1. LiRu2Tl in I4/mmm: r2SCAN net magnetization 0.78 Bohr magnetons per atom
2. SnCoSb₂ in R3m: PBEsol mean atomic volume 27.2 Å^3/atom
3. PtNiSi2 in P4mm: r2SCAN+rVV10 density of states within about 0.2 eV of the Fermi energy 0.242 states/eV per atom, average Fermi velocity 5.899 10⁵ m/s
4. B20 MnSi in P213, +2.4% uniaxial strain along [110]: PBEsol net magnetization 0.47 Bohr magnetons per atom [experiment: unstrained MnSi (B20, P213): saturation moment per atom = 0.2 μB (spontaneous moment per Mn; helimagnetic in zero field)]
5. TiCoSi in P-62m, -4.5% biaxial strain in the (0001) plane, other dimensions held: PBEsol average nearest-neighbor distance 2.313 Å, shortest bond length from Co to its first coordination sphere 2.208 Å, longest Co bond length in the first coordination shell 2.857 Å
6. BiPtY in F4̄3m: LDA minimum optical phonon frequency ω_min at the Γ point (imaginary modes negative) 127.8 cm⁻¹
7. MgSnO3 in R-3, R-3 order with 62% unlike pairs: revPBE+D3 calculated electronic band gap 0.89 eV [experiment: MgSnO3 (phase not stated): optical gap = 3.38 eV (film, direct allowed, spray-deposited from 1:1 Mg:Sn solution, annealed at 500 C, Tauc plot)]
8. WSeS in P-6m2: GFN1-xTB (tight binding) hole conductivity effective mass (directional harmonic mean) 0.723 m_e
9. Mn₂SrAs₂ in P3̄m1, alternating spin-up and spin-down (112̄0) planes: PBEsol mean atomic volume 21.4 Å^3/atom
10. Hg₃Mg₃Se₅S in Cm: PBE shortest bond length from Mg to its first coordination sphere 2.477 Å, longest Mg bond length in the first coordination shell 2.621 Å
11. Zr2Ti3N5 in C2/m, +1.5% biaxial strain in the (001) plane, other dimensions held: PBE average nearest-neighbor distance 2.157 Å, shortest bond length from Ti to its first coordination sphere 2.138 Å, longest Ti bond length in the first coordination shell 2.274 Å
12. NbTiGe₂Si₂ in C2: PBEsol (remark: doubtful: it includes the strain energy of another functional's geometry) ΔH_f -0.55 eV/atom
13. MnGeO₃ in R3c: HSEsol (remark: not the ground state) maximum site-projected spin moment 4.571 μ_B [experiment: MnGeO3 (orthopyroxene (enstatite type), Pbca): ordered moment = 4.37 μB (for Mn, 1.1 K, first Mn sublattice, neutron diffraction)]
14. TaNbTi2Si4 in Pmmm, at 2.5 GPa: PBEsol mean atomic volume 14.7 Å^3/atom
15. ZrGeO4 in I41/a: LDA effective mass of electrons 0.83 m_e
16. CuAg₅Ge₂ in Pmm2: MACE-MPA-0 (machine-learned potential) bulk elastic modulus 78 GPa
17. InBr in Cmcm, 4.5 GPa: HSE06@PBE calculated E_g^dir 1.261 eV [experiment: InBr (Cmcm) at ambient pressure: smallest direct gap = 2.33 eV (2 K, polarised reflection)]
18. ZrN in P6₃/mmc, under biaxial strain of +1.6% in the (0001) plane, other dimensions fixed: PBEsol density of states within about 0.2 eV of the Fermi energy 0.263 states/eV per atom, strain energy 11.60 meV per atom, mean in-plane stress (negative in compression) 9.857 GPa
19. SrBaF₄ in P4/mmm, under biaxial strain of +2% in the (100) plane, other dimensions fixed: PBE average nearest-neighbor distance 2.626 Å, shortest bond length from Ba to its first coordination sphere 2.702 Å, longest Ba bond length in the first coordination shell 2.728 Å
20. AlHf₃C₂ MAX phase in P6₃/mmc: r2SCAN density of states within about 0.4 eV of the Fermi energy 0.225 states/eV per atom, Hill shear modulus 130.9 GPa, Hill-averaged Young's modulus 310.2 GPa, stiffness matrix element C11 360.9 GPa, stiffness matrix element C12 78.87 GPa, stiffness matrix element C13 75.30 GPa
21. BaSrNb2O6 in P4/mmm, at 10 GPa: r2SCAN density of states within about 0.2 eV of the Fermi energy 0.240 states/eV per atom
22. Ti3GeO8 in Cmmm, on the lattice of Sn3GeO8: HSE06 calculated electronic band gap 2.78 eV
23. WC-type NbN, +1% (0001) biaxial strain: LDA+SOC density of states within about 0.2 eV of the Fermi energy 0.131 states/eV per atom
24. Ni₆Er₃Si₂ in Im3̄m: PBE ΔH_f -0.68 eV/atom
25. Zn₄GeSiO₈ in I4̄, uniaxial strain ∥ [001]: +0.75%: rigid-ion Morse (force field) mean atomic volume 11.7 Å^3/atom
26. Ni₂GeSi in P4/mmm: PBE ΔH_f -0.20 eV/atom
27. Fe₂Ho₇Mg₃ in Cm: PBE unit-cell edge length a 16.36 Å, unit-cell parameter b 9.544 Å, lattice parameter c 9.470 Å, angle between the a and c axes of the conventional cell 125.3 °
28. Sn₂NiCu₅ in Pmm2: MACE-MPA-0 (machine-learned potential) ΔH_f -0.03 eV/atom
29. ZrSi₂O₆ in C222, +4.5% (001) biaxial strain: rigid-ion Morse (force field) mean atomic volume 18.0 Å^3/atom
30. Al₂Y in Fd3̄m, 2 GPa: PBEsol mean atomic volume 19.4 Å^3/atom
31. Ba₃B₂N₄ in P2₁2₁2₁, +2.4% (001) biaxial strain: PBE (remark: doubtful: the result may have an error that comes from the set-up or the analysis) effective mass of electrons 0.71 m_e
32. Y2S3, sheet: PBE ionization potential 7.12 eV